Q: What does PBEsol give for the Nb_Cr defect in RbGaCr₂O₈ (space group C2/m) (1 in 6)?
A: The calculated widest DOS gap near the Fermi level E_F is 2.328 eV and the calculated energy gap between occupied and unoccupied states is 0.047 eV.

Q: What does HSE06 give for HfSn3S7Se (space group R3m)?
A: The calculated widest DOS gap near the Fermi level E_F is 1.458 eV and the calculated energy gap between occupied and unoccupied states is 1.458 eV.

Task: estimate the HSE06 result for the F_O defect (site 3 of 3) in WO₃ (tungsten trioxide) (space group P2₁2₁2₁) (1 in 24).
Answer: calculated widest DOS gap near the Fermi level E_F 2.289 eV and calculated energy gap between occupied and unoccupied states 0.000 eV
In the lab, undoped WO3 (monoclinic) shows a band gap of 2.6 eV (approximate value).

Q: What does HSE06 give for the Bi_Mn defect in Mg₅MnS₆ (space group C2/m) (1 in 4)?
A: The calculated widest DOS gap near the Fermi level E_F is 2.543 eV, the calculated energy gap between occupied and unoccupied states is 0.328 eV and the maximum site-projected spin moment is 4.512 Bohr magnetons.

Q: What does LDA give for the Sᵢ⁰ defect in MgTl₂SnS₄ (space group I4̄2m) (32-atom cell)?
A: The calculated widest DOS gap near the Fermi level E_F is 0.886 eV and the calculated energy gap between occupied and unoccupied states is 0.886 eV.

Q: What does HSE06 give for Ba2Hf3O8 (space group C2/m)?
A: The calculated widest DOS gap near the Fermi level E_F is 5.756 eV and the calculated energy gap between occupied and unoccupied states is 5.756 eV.

Q: What does r2SCAN give for the V_Ga⁰ defect (site 1 of 2) in In₄Ga₃AlP₈ (space group Cm) (32-atom cell)?
A: The calculated widest DOS gap near the Fermi level E_F is 0.975 eV and the calculated energy gap between occupied and unoccupied states is 0.000 eV.

Task: estimate the r²SCANh result for the Al_Zn defect in La₂ZnPtO₆ (space group C2/m) (1 in 4).
Answer: calculated widest DOS gap near the Fermi level E_F 1.579 eV, calculated energy gap between occupied and unoccupied states 0.113 eV, total spin magnetic moment of the cell 1 Bohr magnetons and maximum site-projected spin moment 0.307 Bohr magnetons

Q: What does DD-RSH-CAM give for the Se_S defect (next to 1 Ge) in Ag₂GeS₃ (space group Cmc2₁) (1 in 24)?
A: The calculated widest DOS gap near the Fermi level E_F is 2.046 eV and the calculated energy gap between occupied and unoccupied states is 2.046 eV.
Experimentally, undoped Ag2GeS3 (Cmc21) has a band gap of 2.04 eV (powder, UV-vis diffuse reflectance).

Q: What does GW (G₀W₀@r²SCAN) give for MgCdZn₂Se₄ (space group Cm)?
A: The calculated widest DOS gap near the Fermi level E_F is 2.425 eV and the calculated energy gap between occupied and unoccupied states is 2.425 eV.

Task: estimate the r²SCANh result for Sr₃SiO (space group Pnma).
Answer: calculated widest DOS gap near the Fermi level E_F 0.890 eV and calculated energy gap between occupied and unoccupied states 0.890 eV
In the lab, Sr3SiO (Pnma) shows a band gap of 0.84 eV (powder, diffuse reflectance).

Q: What does DD-PBE0 give for CdZn₂O₃ (space group Cc)?
A: The calculated widest DOS gap near the Fermi level E_F is 1.747 eV and the calculated energy gap between occupied and unoccupied states is 1.747 eV.

Q: What does DD-r²SCANH give for the P_As defect in SrZrAs₂O₈ (space group C2/m) (1 in 6)?
A: The calculated widest DOS gap near the Fermi level E_F is 7.325 eV and the calculated energy gap between occupied and unoccupied states is 7.325 eV.

Task: estimate the HSE06+D3(BJ) result for the Se_I defect (site 2 of 5) in NbI₅ (niobium pentaiodide) (space group P2₁/c) (1 in 20).
Answer: calculated widest DOS gap near the Fermi level E_F 0.641 eV and calculated energy gap between occupied and unoccupied states 0.000 eV
Experiment gives undoped NbI5 (phase not stated) a band gap of 1.0 eV.

Task: estimate the DD-RSH-CAM result for the Rh_Y defect in A-type yttrium oxide (1 in 12).
Answer: calculated widest DOS gap near the Fermi level E_F 5.839 eV and calculated energy gap between occupied and unoccupied states 5.839 eV
When undoped Y2O3 (Ia-3) is measured, the band gap is 5.5 eV.

Task: estimate the HSE06 result for the Ga_Zn defect in Mg₂ZnS₂Se (space group Cmc2₁) (1 in 8).
Answer: calculated widest DOS gap near the Fermi level E_F 2.665 eV, calculated energy gap between occupied and unoccupied states 0.480 eV, total spin magnetic moment of the cell 1 Bohr magnetons and maximum site-projected spin moment 0.274 Bohr magnetons